Cr (Im-3m): theory against experiment

### Bulk modulus
| source | value | notes |
|---|---|---|
| measured | 160.2 GPa | - |
| measured | 162 GPa | bcc, 298 K, from elastic constants |
| MS2 | 155 GPa | calculated |
| MEAM (force field) | 191.4 GPa | calculated |
| r2SCAN meta-GGA | 108 GPa | calculated |
| r2SCAN+D4 | 111 GPa | calculated |
| vdW-DF-cx | 226 GPa | calculated |
| optB86b-vdW | 216 GPa | calculated |
| DFT (PBE) | 259.5 GPa | calculated |
| rev-vdW-DF2 | 217 GPa | calculated |
| B3LYP | 89.4 GPa | calculated |
| optB88-vdW | 199 GPa | calculated |
| r2SCANh | 108 GPa | calculated |
| HSE06 hybrid DFT | 89 GPa | calculated |
| DFT-LDA | 303 GPa | calculated |
| DFT (PBEsol) | 284.6 GPa | calculated |

### Cohesive energy
| source | value | notes |
|---|---|---|
| measured | 4.03 eV per atom | sublimation energy |
| measured | 397 kJ/mol, or 4.11 eV per atom | atomization energy |
| measured | 95 kcal/mol, or 4.12 eV per atom | bcc, heat of sublimation |
| measured | 395 kJ/mol, or 4.09 eV per atom | atomization enthalpy at 0 K |
| DFT (PBE) | 4.12 eV/atom | calculated |
| r2SCAN meta-GGA | 3.49 eV/atom | calculated |
| r2SCAN+rVV10 | 3.75 eV/atom | calculated |

### Grüneisen parameter at 300 K
| source | value | notes |
|---|---|---|
| measured | 1.5 | bcc |
| DFT (PBEsol) | 1.614 | calculated |
| r2SCAN meta-GGA | 1.31 | calculated |
| DFT (PBE) | 1.613 | calculated |
| PET-OMAD-S (machine-learned potential) | 1.921 | calculated |

### Thermal expansion at 300 K
| source | value | notes |
|---|---|---|
| measured | 6.2 10⁻⁶/K | 298 K, wrought |
| DFT (PBE) | 6.719 10⁻⁶/K | calculated |
| r2SCAN meta-GGA | 12.2 10⁻⁶/K | calculated |
| PET-OMAD-S (machine-learned potential) | 8.594 10⁻⁶/K | calculated |
| DFT (PBEsol) | 6.308 10⁻⁶/K | calculated |

### Density
| source | value | notes |
|---|---|---|
| measured | 7.2 g/cm³ | bcc, 293 K |
| measured | 7.19 g/cm³ | bcc, 293 K |
| DFT (PBE) | 7.34 g/cm³ | calculated |
| r2SCAN meta-GGA | 6.65 g/cm³ | calculated |
| DFT (PBEsol) | 7.762 g/cm³ | calculated |

### Lattice constant a
| source | value | notes |
|---|---|---|
| measured | 2.88 Å | bcc, 298 K |
| measured | 2.87 Å | bcc, 298 K |
| measured | 2.884 Å | bcc, X-ray diffraction |
| measured | 2.885 Å | annealed, X-ray diffraction |
| HSE06 hybrid DFT | 3.059 Å | calculated |
| revPBE | 2.894 Å | calculated |
| optB88-vdW | 2.856 Å | calculated |
| DFT (PBE) | 2.866 Å | calculated |
| SCAN | 2.925 Å | calculated |
| DFT-LDA | 2.788 Å | calculated |
| B3LYP | 3.057 Å | calculated |
| r2SCAN+D3 | 2.938 Å | calculated |
| vdW-DF2 | 2.918 Å | calculated |
| PBE0 | 3.048 Å | calculated |
| rVV10 | 2.87 Å | calculated |
| vdW-DF3-opt2 | 2.836 Å | calculated |
| DFT (PBEsol) | 2.813 Å | calculated |
| RPBE | 2.906 Å | calculated |

### Longitudinal speed of sound
| source | value | notes |
|---|---|---|
| measured | 6.608 km/s | polycrystal, 293 K |
| optB88-vdW | 7 km/s | calculated |
| optB86b-vdW | 7.21 km/s | calculated |
| MACE-MPA-0 (machine-learned potential) | 7.231 km/s | calculated |
| r2SCAN+D4 | 6.43 km/s | calculated |
| r2SCAN meta-GGA | 7.734 km/s | calculated |
| vdW-DF-cx | 7.27 km/s | calculated |
| DFT (PBEsol) | 7.73 km/s | calculated |
| PBE+D3 | 7.29 km/s | calculated |
| DFT (PBE) | 7.575 km/s | calculated |
| MS2 | 7.01 km/s | calculated |
| DFT-LDA | 7.766 km/s | calculated |
| PET-MAD-S 1.6 (machine-learned potential) | 6.518 km/s | calculated |
| r2SCAN+rVV10 | 6.45 km/s | calculated |
| SevenNet-l3i5 (machine-learned potential) | 7.084 km/s | calculated |

### Volume
| source | value | notes |
|---|---|---|
| measured | 11.99 Å³/atom | diffraction |
| SevenNet-l3i5 (machine-learned potential) | 11.61 Å³/atom | calculated |
| r2SCAN-L | 11.25 Å³/atom | calculated |
| PET-OMAD-S (machine-learned potential) | 11.1 Å³/atom | calculated |
| BEEF-vdW | 11.56 Å³/atom | calculated |
| rev-vdW-DF2 | 11.22 Å³/atom | calculated |
| PBE+D3 | 11.36 Å³/atom | calculated |
| DFT-LDA | 10.86 Å³/atom | calculated |
| MS2 | 11.09 Å³/atom | calculated |
| MEAM (force field) | 11.96 Å³/atom | calculated |
| DFT (PBEsol) | 11.12 Å³/atom | calculated |
| HSE06 hybrid DFT | 11.11 Å³/atom | calculated |
| r2SCAN meta-GGA | 11.21 Å³/atom | calculated |
| PBE0 | 14.16 Å³/atom | calculated |
| optB86b-vdW | 11.44 Å³/atom | calculated |

### C12
| source | value | notes |
|---|---|---|
| measured | 67.8 GPa | single crystal, 293 K |
| r2SCANh | 26.1 GPa | calculated |
| DFT (PBE) | 142.3 GPa | calculated |
| rev-vdW-DF2 | 87.2 GPa | calculated |
| HSE06 hybrid DFT | 21 GPa | calculated |
| PET-OMAD-S (machine-learned potential) | 155.4 GPa | calculated |
| HSE06+D3 | 31.2 GPa | calculated |
| OFR2 | 27.3 GPa | calculated |
| MS2 | 34.6 GPa | calculated |
| vdW-DF3-opt2 | 91.8 GPa | calculated |
| r2SCAN meta-GGA | 147.6 GPa | calculated |
| DFT-LDA | 168 GPa | calculated |
| DFT (PBEsol) | 156.9 GPa | calculated |
| r2SCAN+D4 | 8.8 GPa | calculated |
| optB88-vdW | 72.5 GPa | calculated |

### Band gap
| source | value | notes |
|---|---|---|
| measured | 0 eV | bcc, a metal, no gap |
| r2SCAN meta-GGA | 0.00 eV | calculated |
| r2SCAN0 | 0.48 eV | calculated |
| DFT (PBE) | 0.00 eV | calculated |
| HSEsol | 0.00 eV | calculated |
| revPBE+D3 | 0.00 eV | calculated |
| DFT (PBEsol) | 0.00 eV | calculated |
| HSE06 hybrid DFT | 0.00 eV | calculated |
| optPBE-vdW | 0.00 eV | calculated |
| DFT-LDA | 0.00 eV | calculated |
| PBE0 | 0.41 eV | calculated |
| MS2 | 0.00 eV | calculated |
| r2SCANh | 0.00 eV | calculated |
| MS1 | 0.00 eV | calculated |
| PBE+D3 | 0.00 eV | calculated |